Cu2Ag6In (Immm) was studied in PBEsol, where its E_f equals 0.04 eV per atom.
Within AM05, AgZnCdTlS4 (No. 39) (remark: doubtful: it includes the strain energy of another functional's geometry) is found to have an E_f of -0.38 eV per atom.
Within LDA, BaIn4GeSi2 (No. 123) is found to have an E_f of -0.08 eV per atom.
Within PET-MAD-S 1.6 (machine-learned potential), Pb3SnS4 (C2/m) (C2/m order with 46% unlike pairs) is found to have an E_f of -0.63 eV per atom.
Ag2CdGeSeTe3 (No. 39) (Cm atomic arrangement with 42% mixed pairs) was studied in PBEsol, where its E_f equals -0.14 eV per atom.
Within PBEsol, Ti2VAu (Ama2) is found to have an E_f of -0.32 eV per atom.
Within PBEsol, dicopper tin trisulfide (No. 71) is found to have an E_f of -0.25 eV per atom. As measured, Cu2SnS3 (Cc) has a formation enthalpy of -263.8 kJ/mol, or -0.4557 eV/atom (powder, measured enthalpy of 2CuS + SnS reaction).
Ni4CuSn2Sb (I4/mmm) was studied in r²SCAN, where its E_f equals 0.28 eV per atom.
AlB2-type scandium diboride (No. 191) was studied in revTPSS, where its E_f equals -0.89 eV per atom. Experiment gives it a formation enthalpy of -307 kJ/mol (298 K, solute-solvent drop calorimetry).
MgSbS2I (No. 12) was studied in PBEsol+D3 (remark: doubtful: it includes the strain energy of another functional's geometry), where its E_f equals -0.96 eV per atom.
Within MACE-MPA-0 (machine-learned potential), Rh4Pt6Ni2CuAu3 (No. 1) is found to have an E_f of 0.03 eV per atom.
Within MACE-MPA-0 (machine-learned potential), Au4Cu3Li (I4/mmm) is found to have an E_f of -0.18 eV per atom.
Within PBEsol, Mo2CrMn (Fm-3m) is found to have an E_f of 0.09 eV per atom.
Within PBEsol, Nb3MoAl2B2 (No. 156) is found to have an E_f of -0.42 eV per atom.
Ta7NbAu4 (No. 107) was studied in PET-OMat-S (machine-learned potential), where its E_f equals -0.12 eV per atom.
Within HSE06+D3(BJ), C16H20Te2 (No. 2) is found to have an E_f of -0.03 eV per atom.
Cd4ZnSe3STe (No. 5) (C2 atomic arrangement with 40% mixed pairs) was studied in optPBE-vdW (remark: doubtful: it includes the strain energy of another functional's geometry), where its E_f equals -0.59 eV per atom.
Rb3MnO4 (No. 121) was studied in HSE06, where its E_f equals -1.53 eV per atom.
Within LDA, AlBiSe (No. 11) (remark: doubtful: it includes the strain energy of another functional's geometry) is found to have an E_f of -0.39 eV per atom.
Within LDA, NbWRuCu5 (No. 25) (remark: doubtful: it includes the strain energy of another functional's geometry) is found to have an E_f of 0.33 eV per atom.
Within revTPSS, PtPd3Ni2Si3 (No. 38) (remark: doubtful: it includes the strain energy of another functional's geometry) is found to have an E_f of -0.72 eV per atom.
C4H9NO2Te (No. 2) was studied in rVV10, where its E_f equals -0.37 eV per atom.
Within LDA, beta-chromium heminitride (remark: doubtful: it includes the strain energy of another functional's geometry) is found to have an E_f of -0.70 eV per atom. In experiments on it, the formation enthalpy is -126 kJ/mol (298 K).
Within RPA@r2SCAN, trizinc dinitride (No. 164) is found to have an E_f of 0.13 eV per atom. In the lab, Zn3N2 (Ia-3) shows a formation enthalpy of -5.4 kcal/mol (298.15 K).
Pb2Zn6Se4Te3S (No. 42) was studied in HSE06, where its E_f equals -0.61 eV per atom.
Within PBEsol, Ti5In4Ge (No. 123) is found to have an E_f of -0.28 eV per atom.
Within GAM, CdPbHg6Se8 (No. 6) (remark: doubtful: it includes the strain energy of another functional's geometry) is found to have an E_f of -0.11 eV per atom.
Pt6Al (No. 148) was studied in PBEsol, where its E_f equals -0.23 eV per atom.
MnRhCoAl (P-42m) was studied in PBEsol, where its E_f equals -0.43 eV per atom.
Within MACE-MPA-0 (machine-learned potential), Zr2Fe2GeSb (No. 122) is found to have an E_f of -0.41 eV per atom.
MgBeSnPbP4 (No. 40) was studied in SCAN (remark: doubtful: it includes the strain energy of another functional's geometry), where its E_f equals -0.17 eV per atom.
Within PBEsol, Y2ReRu2 (No. 71) is found to have an E_f of -0.18 eV per atom.